Computed values

formula	symmetry	case	theory	remark	result	measured
diamond-cubic Ge	Fd-3m	(111) surface, 19.7 Å film, hydrogen-capped	PBE+rVV10L	-	electron affinity (EA) 4.1 eV	-
Mn2Fe3	C2/m	-	MEAM (force field)	-	polycrystalline shear modulus in the Voigt-Reuss-Hill approximation 72.66 GPa; Young's modulus (Voigt–Reuss–Hill average) 188.2 GPa; Poisson's ratio ν_H in the Hill approximation 0.295; longitudinal sound velocity v_l (polycrystalline) 5.700 km s⁻¹; S-wave velocity of the polycrystalline material 3.075 km s⁻¹; elastic Debye temperature θ_D 446.5 K	-
α-quartz beryllium difluoride	P3121	(0001) surface, 5.3 Å thin film	HSE06@PBE	-	computed minimum direct energy gap 9.579 eV	-
MnSnO4	P2/m	neutral missing manganese atom, 24-atom supercell, referenced to the pure elements	BLYP	doubtful: it includes the strain energy of another functional's geometry	E_f 9.3 eV	-
hafnium(IV) oxide (HfO2)	Pca21	(100) surface, 5.3 Å thin film	PW91	-	ionization energy 7.3 eV	-
CoCu	P-6m2	(11-20) surface, 4.9 Å thin film	DFT-PBEsol	-	net spin moment 0.9 μB/atom	-
wurtzite zinc monosulfide	-	(10-10) surface, 6.6 Å thin film	DFT-PBEsol	-	ionization energy 6.0 eV	ZnS (phase not stated): ionisation energy = 7.5 eV
NbSi2	-	(0001) film, about 9 Å thick, with Ta for the outermost Nb	DFT-PBEsol	-	work function Φ 4.2 eV	-
Pb4SO3	-	sheet	HSE06@PBE	-	computed E_g 2.6 eV	-
Na3Cl2Br	P-6m2	neutral chlorine on the bromine site, 24-atom supercell, referenced to the pure elements	DFT (LDA)	doubtful: it includes the strain energy of another functional's geometry	E_f -0.2 eV	-
V2PAsS6	Cm	sheet, 2 ML	PBE+D3(BJ)	-	average nearest-neighbor distance ⟨d_NN⟩ 2.228 Å; thickness between the outermost atoms 9.283 Å; mean interlayer d-spacing 6.097 Å	-
tin(IV) oxide (SnO2)	P3121	-	HSE06@PBE	-	computed E_g 3.4 eV	SnO2 (rutile, P42/mnm): band gap = 3.8 eV (powder, UV-vis-NIR diffuse reflectance)
Ga3Al2As5	Imm2	(100) surface, 6.1 Å thin film	DFT-PBE	-	average nearest-neighbor distance ⟨d_NN⟩ 2.478 Å; film thickness (nucleus to nucleus) 4.560 Å; shortest interatomic distance 2.454 Å	-
scandium sesquioxide (Sc2O3)	R-3c	-	DFT-PBEsol	-	V/N 12 Å3/atom	Sc2O3 (Ia-3): volume = 11.80 Å³/atom (diffraction)
SnGeSiN4	P21/m	-	PET-OMat-S (machine-learned potential)	-	polycrystalline shear modulus in the Voigt-Reuss-Hill approximation 70.28 GPa; Young's modulus (Voigt–Reuss–Hill average) 184.6 GPa; Poisson's ratio ν_H in the Hill approximation 0.313; empirically estimated Vickers hardness 10.61 GPa; longitudinal sound velocity v_l (polycrystalline) 7.259 km s⁻¹; S-wave velocity of the polycrystalline material 3.786 km s⁻¹	-
Ga3AlN3P	Cm	(010) surface, 5.0 Å thin film	r2SCAN+rVV10	-	specific surface energy 1.3 J m⁻²	-
YNi2B2C	I4/mmm	(100) surface, 7.0 Å film	DFT-PBEsol	-	density of states within about 0.2 eV of the Fermi energy 0.485 states/eV per atom	-
dialuminum trisulfide (Al2S3)	R-3c	(0001) surface, 10.9 Å thin film	DFT-r2SCAN	-	electron affinity (EA) 5.6 eV	-
GaAl5N3P3	Cm	Ge substituting for Al (site 1 of 5), 1 in 15	SCAN	-	computed gap between the highest occupied and lowest unoccupied levels 0.000 eV	-
arsenious sulfide (As2S3)	P21/c	-	SevenNet-0+D3(BJ) (machine-learned potential)	-	V/N 21 Å3/atom	volume = 23.38 Å³/atom (diffraction)
ZrSnSe4	C2/m	neutral missing zirconium atom, 36-atom simulation cell	DFT (LDA)	-	density of states within about 0.4 eV of the Fermi energy 0.457 states/eV per atom	-
CoPt	-	(110) film, around 11 Å in thickness	WC	-	net spin moment 1.1 μB/atom	-
AgCuGeSe3	Cm	(010) surface, 4.1 Å thin film	DFT-PBE	-	electron affinity (EA) 4.1 eV	-
Sc5InN6	C2/m	(100) surface, 14.3 Å thin film	PET-OMat-S (machine-learned potential)	-	specific surface energy 2.6 J m⁻²	-